Computed values

We ran r2SCAN on Cu3PaTe4 in P-43m, no. 215 and found that its heat of formation is -0.3 eV/atom.
We ran r²SCAN+rVV10 on ScSeBr in R3m, no. 160 and found that its heat of formation is -1.9 eV/atom.
We ran r2SCAN on CdMn2SnS4 in Cmmm, no. 65 and found that its heat of formation is -0.7 eV/atom.
We ran PBEsol on RbCdBrCl2 in P4/mbm, no. 127 and found that its heat of formation is -1.4 eV/atom.
When FeCo2Pt in P4/mmm, no. 123 is calculated with PBE, the heat of formation is -0.1 eV/atom.
When SrYbHf2O6 in Pmc2_1, no. 26 is calculated with r2SCAN, the heat of formation is -3.6 eV/atom.
When RaBaFe4O8 in P312 is calculated with r²SCAN+U, the heat of formation is -2.1 eV/atom.
We ran r2SCAN on strontium fluoroiodide in P4/nmm, no. 129 and found that its heat of formation is -3.1 eV/atom.
We ran r²SCAN+U on Cs2CoPdF6 in P4/mmm, no. 123 and found that its heat of formation is -2.4 eV/atom.
We ran r²SCAN+rVV10 on MoReO4Cl2 in P2_1/m, no. 11 and found that its heat of formation is -1.6 eV/atom.
We ran r²SCAN+U on chromium tetrafluoride in I4_1, no. 80 and found that its heat of formation is -2.6 eV/atom. In the lab, CrF4 (phase not stated) shows a formation enthalpy of -298 kcal/mol, or -2.58 eV/atom (298 K).
When LiInTe2 in P-4m2 is calculated with PBE, the heat of formation is -0.6 eV/atom.
We ran PBE on calcium zirconium borate in R-3, no. 148 and found that its heat of formation is -2.9 eV/atom.
When RaCd2I4F2 in R-3m, no. 166 is calculated with r²SCAN+rVV10, the heat of formation is -1.8 eV/atom.
When CsLa3O4F2 in P-3m1, no. 164 is calculated with HSE06, the heat of formation is -3.4 eV/atom.
We ran r2SCAN on NaMnGe in P6_3/mmc, no. 194 and found that its heat of formation is -0.1 eV/atom.
When sodium hydroxide in I4/mmm, no. 139 is calculated with r²SCAN+rVV10, the heat of formation is -1.4 eV/atom. When NaOH (Cmcm) is measured, the formation enthalpy is -425.8 kJ/mol (powder, 298.15 K, solution calorimetry in water).
We ran r²SCANh on Lu3Hf4Nb3O20 in P-1, no. 2 and found that its heat of formation is -3.6 eV/atom.
When RbK3Pt2C4 in P63mc is calculated with r2SCAN, the heat of formation is -0.1 eV/atom.
We ran r2SCAN on K2BaOsO6 in R-3, no. 148 and found that its heat of formation is -1.8 eV/atom.
We ran r²SCAN+rVV10 on half-Heusler MnPdSb and found that its heat of formation is -0.5 eV/atom.
When Y5Co3C8Cl2 in P1, no. 1 is calculated with PBE, the heat of formation is -0.6 eV/atom.
We ran PBE on La2Yb7As6 in R-3 and found that its heat of formation is -1.1 eV/atom.
When AgIO3 in I4/m is calculated with r2SCAN, the heat of formation is -0.2 eV/atom. In the lab, AgIO3 (Pca21) shows a formation enthalpy of -40.9 kcal/mol, or -0.355 eV/atom (298 K).